Formula; Symmetry; Case; Method; Remark; Result; experimental value
triclinic Sr4Sn3VO12; P1; -; r2SCAN+U; the magnetic order is undecided; net spin moment 0.05 μ_B/atom; -
tetragonal CeVO4 (cerium orthovanadate); I4_1/amd; -; GGA-PBE; -; cell volume per atom 14.7 Å3/atom; volume 14.73 Å³/atom (diffraction)
triclinic Be3Ga2B2S9; P1; -; r²SCAN; -; cell volume per atom 16.6 Å3/atom; -
rhombohedral W6Co6Si; R-3m; -; r²SCAN; -; net spin moment 0.00 μ_B/atom; -
trigonal YCuSe2; P3m1; -; r²SCAN; -; "ρ_calc 5.58 g/cm³; cohesive energy E_c 4.69 eV per atom"; YCuSe2 (trigonal, P-3): density 5.57 g/cm³ (X-ray)
ScTeBr; R3m; -; r2SCAN+rVV10; -; "ρ_calc 4.58 g/cm³; formation energy ΔE_cp relative to the most competing phases 62 meV atom⁻¹; cohesive energy E_c 4.34 eV per atom"; -
TiAu4ZnGa2; P4/mmm; -; r²SCAN; -; "modulus of rigidity (G) 19 GPa; Young modulus 55 GPa"; -
cubic Cr3B; Pm-3n; -; r²SCAN; -; E_f 0.06 eV per atom; -
hexagonal HfTi2Ni9; P6_3/mmc; -; r²SCAN; -; E_f -0.46 eV per atom; -
monoclinic AgMn2FeO6; C2/m; -; r2SCAN+U; -; "largest atomic magnetic moment 3.96 μ_B; magnetic polarization J 0.00 T; lowest energy among non-FM spin configurations, referenced to FM -33.1 meV per magnetic atom"; -
Na4SrSI4; P42/m; -; r²SCAN; -; net spin moment 0.00 μ_B/atom; -
trigonal Cu2MgI4; P-3m1; -; HSE; -; calculated bandgap 3.09 eV; -
triclinic Tl2SnTe2; P1; -; r2SCAN+rVV10; -; cell volume per atom 33.5 Å3/atom; -
orthorhombic PtF4 (platinum tetrafluoride); Cmce; spin polarisation off; GGA-PBE; -; E_f -1.17 eV per atom; PtF4 (Fdd2): formation enthalpy -681.2 kJ/mol (at 298 K, by solution calorimetry)
tetragonal KInTe2; I4/mcm; -; r²SCAN; -; "ρ_calc 4.82 g/cm³; formation energy ΔE_cp relative to the most competing phases -80 meV atom⁻¹; cohesive energy E_c 2.84 eV per atom"; -
Na3Al5P6; P31m; -; the RPA on the volume (on PBEsol's orbitals); -; RPA atomic volume 20.58 Å3/atom; -
Ba2CdAs2; Cmc21; -; HSE; -; "calculated direct gap E_g^dir 1.03 eV; ρ_calc 5.43 g/cm³; formation energy ΔE_cp relative to the most competing phases -76 meV atom⁻¹"; -
CoCr5O9; P-3; -; r2SCAN+U; -; cell volume per atom 9.5 Å3/atom; -
Pd3Pt3Sn2Si; P-62m; -; r²SCAN; -; net spin moment 0.00 μ_B/atom; -
Li2FeCrO4; C2/m; -; r2SCAN+U; -; "largest atomic magnetic moment 3.98 μ_B; magnetic polarization J 0.33 T; lowest energy among non-FM spin configurations, referenced to FM -45 meV per magnetic atom"; -
rhombohedral Mg2ZrBr6; R3m; -; r2SCAN+rVV10; -; E_f -1.62 eV per atom; -
orthorhombic FePO4 (iron(III) phosphate); Fddd; -; r²SCAN; -; cell volume per atom 23.2 Å3/atom; FePO4 (P3121): volume 13.62 Å³/atom (173 K, diffraction)
trigonal YbCd2P2; P-3m1; -; r²SCAN; -; "ρ_calc 7.00 g/cm³; formation energy ΔE_cp relative to the most competing phases -56 meV atom⁻¹; cohesive energy E_c 2.91 eV per atom; N(E_F) 0.02 per eV per atom"; -
CdAsO2Cl; P21; -; HSE06+D3; -; E_f -1.23 eV per atom; -